1. Ca2Pd3Al (space group R-3m, no. 166): HSE06 (remark: without LO-TO splitting) highest phonon wavenumber at q = 0 (without LO–TO splitting) 279 cm^-1
2. TiMo5 (space group Cmmm, no. 65), in the unit cell of VMo5: HSE06 (remark: without LO-TO splitting) highest phonon wavenumber at q = 0 (without LO–TO splitting) 313 cm^-1
3. MgCdSn2O6 (space group R3, no. 146): PBEsol (remark: without LO-TO splitting) highest phonon wavenumber at q = 0 (without LO–TO splitting) 670 cm^-1
4. RbSnH (space group Ama2, no. 40), in the unit cell of KSnH: PBEsol (remark: without LO-TO splitting) highest phonon wavenumber at q = 0 (without LO–TO splitting) 1513 cm^-1
5. Cs3WO3F3 (space group R3, no. 146): PBEsol (remark: without LO-TO splitting) highest phonon wavenumber at q = 0 (without LO–TO splitting) 893 cm^-1
6. RhPd2Sn (space group P4/mmm, no. 123), in the unit cell of RhNi2Sn: PBEsol (remark: without LO-TO splitting) highest phonon wavenumber at q = 0 (without LO–TO splitting) 303 cm^-1
7. C2INO (space group P-1, no. 2), in the unit cell of C2BrNO: SevenNet-0+D3(BJ) (machine-learned potential) (remark: doubtful: it relaxed to a cell whose proportions differ from the given one's by over 8%; without LO-TO splitting) highest phonon wavenumber at q = 0 (without LO–TO splitting) 2153 cm^-1
8. LaLuCu2O2Se2 (space group P4mm, no. 99), (100) biaxial strain, ε = -2%: r2SCAN (remark: without LO-TO splitting) highest phonon wavenumber at q = 0 (without LO–TO splitting) 506 cm^-1
9. In3Ga2P4Sb (space group R3m, no. 160), (0001) biaxial strain, ε = +1.6%: r2SCAN (remark: without LO-TO splitting) highest phonon wavenumber at q = 0 (without LO–TO splitting) 355 cm^-1
10. Mg2Sc2MoWO8 (space group C2/m, no. 12), +0.75% axial strain in the [010] direction: PET-OMat-S (machine-learned potential) (remark: not the ground state; doubtful: it relaxed to a cell whose proportions differ from the given one's by over 8%; without LO-TO splitting) highest phonon wavenumber at q = 0 (without LO–TO splitting) 584 cm^-1
11. BaAuBSe3 (space group C2/m, no. 12), P = 6 GPa: PBEsol (remark: without LO-TO splitting) highest phonon wavenumber at q = 0 (without LO–TO splitting) 767 cm^-1
12. VPt (space group P2_1/m, no. 11), in the unit cell of VNi: HSE06 (remark: without LO-TO splitting) highest phonon wavenumber at q = 0 (without LO–TO splitting) 361 cm^-1
13. LiVS3 (space group Cm, no. 8): optB88-vdW (remark: without LO-TO splitting) highest phonon wavenumber at q = 0 (without LO–TO splitting) 539 cm^-1
14. V2TiSiC4 (space group P3m1, no. 156): PBEsol (remark: without LO-TO splitting) highest phonon wavenumber at q = 0 (without LO–TO splitting) 750 cm^-1
15. Ta8Al (space group I4/mmm, no. 139), (001) biaxial strain, ε = -0.5%: r2SCAN (remark: without LO-TO splitting) highest phonon wavenumber at q = 0 (without LO–TO splitting) 316 cm^-1
16. Ni6SnAs (space group P4/mmm): PET-OMat-S (machine-learned potential) (remark: without LO-TO splitting) highest phonon wavenumber at q = 0 (without LO–TO splitting) 268 cm^-1
17. KGaTe2 (space group I-42d): AM05 (remark: without LO-TO splitting) highest phonon wavenumber at q = 0 (without LO–TO splitting) 205 cm^-1
18. Rb2HOBr (space group P2_1/m, no. 11), -0.5% axial strain in the [001] direction: r2SCAN (remark: without LO-TO splitting) highest phonon wavenumber at q = 0 (without LO–TO splitting) 3767 cm^-1
19. SnH4 (space group C2/c, no. 15), P = 2 GPa: optPBE-vdW (remark: without LO-TO splitting) highest phonon wavenumber at q = 0 (without LO–TO splitting) 1902 cm^-1
20. Sr2Bi2O7 (space group Imma, no. 74), (010) in-plane biaxial strain of +1%, no out-of-plane cell relaxation: HSE06 (remark: without LO-TO splitting) highest phonon wavenumber at q = 0 (without LO–TO splitting) 693 cm^-1
21. Ti3Co2Ag3 (space group P-62m, no. 189): PET-OMat-S (machine-learned potential) (remark: without LO-TO splitting) highest phonon wavenumber at q = 0 (without LO–TO splitting) 223 cm^-1
22. rocksalt ScSe (space group Fm-3m, no. 225), (001) biaxial strain, ε = -1%: PBEsol (remark: without LO-TO splitting) highest phonon wavenumber at q = 0 (without LO–TO splitting) 263 cm^-1
23. TiAu4 (space group I4/m, no. 87), -1.5% axial strain in the [100] direction: r2SCAN (remark: without LO-TO splitting) highest phonon wavenumber at q = 0 (without LO–TO splitting) 201 cm^-1
24. In2S3 (space group C2/m, no. 12): r2SCAN (remark: without LO-TO splitting) highest phonon wavenumber at q = 0 (without LO–TO splitting) 311 cm^-1; vs measured: In2S3 (tetragonal defect spinel, I41/amd): highest zone-centre phonon 367 cm⁻¹ (Raman scattering)
25. Co2HfSi2 (space group I4/mmm), -0.75% biaxial strain in the (100) plane: CHGNet 0.3.0 (machine-learned potential) (remark: without LO-TO splitting) highest phonon wavenumber at q = 0 (without LO–TO splitting) 396 cm^-1
26. Ga3AlN2Sb2 (space group Pmm2): HSE06 (remark: without LO-TO splitting) highest phonon wavenumber at q = 0 (without LO–TO splitting) 708 cm^-1
27. ZrTiTa4Mo6 (space group C2/m, no. 12), P = 2.5 GPa: PET-OMat-S (machine-learned potential) (remark: without LO-TO splitting) highest phonon wavenumber at q = 0 (without LO–TO splitting) 249 cm^-1
28. VNi5 (space group F-43m), on the lattice of ZrNi5: PBEsol (remark: without LO-TO splitting) highest phonon wavenumber at q = 0 (without LO–TO splitting) 419 cm^-1
29. HfZr3Hg2 (space group P4mm, no. 99): PBEsol (remark: without LO-TO splitting) highest phonon wavenumber at q = 0 (without LO–TO splitting) 191 cm^-1
30. SrCo2Al3 (space group P6/mmm, no. 191): r2SCAN (remark: without LO-TO splitting) highest phonon wavenumber at q = 0 (without LO–TO splitting) 397 cm^-1
31. HfZrCSi (space group Pmn2_1, no. 31): PBEsol (remark: without LO-TO splitting) highest phonon wavenumber at q = 0 (without LO–TO splitting) 548 cm^-1
32. scheelite-type LuVO4: PBEsol (remark: without LO-TO splitting) highest phonon wavenumber at q = 0 (without LO–TO splitting) 827 cm^-1; vs measured: highest zone-centre phonon 830 cm⁻¹ (Raman)